DFT results

In experiments on LaCoO3 (R-3c), the bulk modulus is 150 GPa (high-pressure synchrotron X-ray powder diffraction). r²SCAN+U predicts that rhombohedral perovskite lanthanum cobaltite (no spin) has a bulk modulus of 204 GPa.

DD-r²SCANH with spin-orbit coupling predicts that fluorite-type barium fluoride has an excess of the least direct gap over the band gap by DD-r2SCANH of 0.11 eV.